Computed values

- monoclinic iridium palladium nickel germanide IrPdNi2Ge4 in #6: LDA (remark: doubtful: the average over energy may be far from the value at the Fermi level itself, and can even change the other way) N(E) within ~0.2 eV of EF 0.328 states/eV per atom
- rhombohedral chromium iron silicide Cr3FeSi4 in #146: MACE-MPA-0 (machine-learned potential) shear modulus (VRH average) 106.2 GPa, modulus of elasticity (Hill average) 263.1 GPa, elastic constant C11 323.3 GPa, elastic constant C12 102.5 GPa, elastic constant C13 98.30 GPa, elastic constant C33 269.4 GPa
- tetragonal strontium zirconium niobium oxide Sr2ZrNbO6 in #123: SevenNet-l3i5 (machine-learned potential) frequency of the lowest Γ-point optical mode (negative values denote imaginary frequencies) -36.35 1/cm
- trigonal Hf4Mo2BN in #164: PET-OMat-S (machine-learned potential) elastic constant C11 92.99 GPa, elastic constant C12 295.2 GPa, elastic constant C13 124.0 GPa, elastic constant C33 245.6 GPa, elastic constant C44 23.24 GPa
- cubic Al4SbAs3 in #215, +1.5% isotropic strain within the (001) plane: GFN1-xTB (tight binding) mean atomic volume 22.8 Å³/atom
- tetragonal Ni2MnFe intermetallic in #123: revPBE N(E) within ~0.2 eV of EF 0.757 states/eV per atom, average Fermi velocity 3.460 10⁵ m/s, DOS spin polarization near EF -37.54 %, max. atomic spin moment ms 3.254 Bohr magnetons
- orthorhombic strontium phosphide Sr3P4 in #43: PBEsol maximum distance from P to its first-shell neighbors 2.306 Å
- cubic MnCo3 intermetallic in #221: PBEsol N(E) within ~0.2 eV of EF 1.371 states/eV per atom, average Fermi velocity 2.776 10⁵ m/s, DOS spin polarization near EF 34.40 %, shear modulus (VRH average) 167.9 GPa, modulus of elasticity (Hill average) 387.9 GPa, elastic constant C11 331.5 GPa
- orthorhombic magnesium ruthenium oxide MgRuO3 in #62: MACE-MPA-0 (machine-learned potential) Debye temperature derived from elastic moduli 493.3 K
- monoclinic copper germanium selenide (Cu2GeSe3) in #8: PBEsol ΔHf -0.18 eV atom⁻¹; vs measured: Cu2GeSe3 (Cc): formation enthalpy -173.9 kJ/mol (powder, 298 K, EMF with a solid Cu+ electrolyte)
- 8H-zinc sulphide: PBEsol electron band mass 0.16 m₀; vs measured: ZnS (phase not stated): electron mass 0.27 m_e
- monoclinic HfZrN2O in #8: r2SCAN (remark: doubtful) electron band mass 1.89 m₀
- rock-salt zirconium monocarbide, at 15 GPa: PBEsol (remark: without LO-TO splitting) highest optical phonon frequency at Γ 491 1/cm; vs measured: ZrC (Fm-3m) at ambient pressure: zone-centre TO phonon 13 THz, or 434 cm⁻¹ (zone-centre optical mode, TO and LO not distinguished)
- tetragonal Ca8Sb4OH2 in #139: PBEsol electron band mass 0.69 m₀
- trigonal Cr5FeSe3Te3 in #156, -1.5% (0001) biaxial strain, out-of-plane dimension fixed: r2SCAN magnetic moment 1.63 μ_B/atom
- monoclinic ZnGa6SiN8 in #6, at 9 GPa: PBEsol calculated minimum direct energy gap 1.897 eV
- zhangpeishanite (BaFCl): PET-OMat-S (machine-learned potential) mean atomic volume 24.3 Å³/atom; vs measured: volume 23.25 Å³/atom (diffraction)
- trigonal yttrium indium aluminum nitride Y2InAlN4 in #156: PBEsol shear modulus (VRH average) 38.42 GPa, modulus of elasticity (Hill average) 104.9 GPa, elastic constant C11 188.7 GPa, elastic constant C12 106.0 GPa, elastic constant C13 105.8 GPa
- Ga2NAs in P-4m2, on the lattice of Ga2NP: PET-OMat-S (machine-learned potential) bulk elastic modulus 122 GPa
- rhombohedral nickel manganese oxide Ni6MnO8 in #166: PBEsol max. atomic spin moment ms 2.739 Bohr magnetons
- GeSi6C6Sn in R3m, +2% uniaxial strain along [11-20]: MACE-MPA-0 (machine-learned potential) mean atomic volume 12.5 Å³/atom
- orthorhombic tin antimonide Sn3Sb in #47: PBEsol ΔHf 0.00 eV atom⁻¹
- wurtzite aluminium phosphide, uniaxial strain ∥ [11-20]: +2%: LDA calculated electronic band gap 1.56 eV; vs measured: unstrained AlP (zincblende, F-43m): band gap 2.45 eV (298 K, indirect)
- MgMnSe2 in P-4m2, at 1 GPa: r2SCAN magnetic moment 0.00 μ_B/atom
- orthorhombic Al2Se2ClBr in #25, -1.2% isotropic strain within the (001) plane: PBE+D3(BJ) low-frequency dielectric constant 12.3
- trigonal InGa3Se3S in #156: PBE+D3(BJ) mean atomic volume 24.8 Å³/atom
- HfZr2GeO8 in Amm2: WC calculated minimum direct energy gap 2.546 eV
- trigonal GeSiO4 in #150, at 9 GPa: SevenNet-l3i5 (machine-learned potential) mean atomic volume 14.6 Å³/atom
- tetragonal BaCdPF in #129: LDA mass density 5.973 g/cm³, nearest-neighbor distance averaged over all atoms 2.624 Å, lattice parameter a 4.253 Å, length of lattice vector c 9.213 Å, average of the 4 shortest interatomic distances from the P site 2.663 Å; vs measured: a = 4.33 Å (powder)
- θ-TaN in P-6m2: MS2 N(E) within ~0.2 eV of EF 0.030 states/eV per atom
- LaBiAl2O6 in P4/nbm: r2SCAN mean atomic volume 10.8 Å³/atom
- trigonal indium aluminum phosphide In2AlP3 in #156: GLLB-SC hole effective mass (harmonic mean over directions) 0.254 m₀